First-principles data

We ran PBEsol+SOC on AlAu6 (R-3) (at 15 GPa) and found that its N(E) within ~0.2 eV of EF is 0.302 states/eV per atom. When Al3BNP3 (Cm) is calculated with r2SCAN meta-GGA, the threshold energy for strong absorption (10 per micrometer) is 2.821 eV, the reflectance (589 nm) is 27.97 %, the index of refraction n for 589 nm light is 3.240, the 589 nm extinction coefficient is 0.131, the index of refraction n for 193 nm light is 2.184 and the 193 nm extinction coefficient is 2.679. We ran PET-MAD-S 1.6 (machine-learned potential) on SSn (P63/mmc) (at 1.5 GPa) and found that its atomic volume is 24.4 A^3/atom. Experiment gives SSn (Pnma) at ambient pressure a volume of 24.19 Å³/atom (diffraction). We ran r2SCAN meta-GGA on AgGaSTe (Ima2) (at 4.5 GPa) (remark: doubtful: two programs disagree under PBEsol) and found that its atomic volume is 22.0 A^3/atom.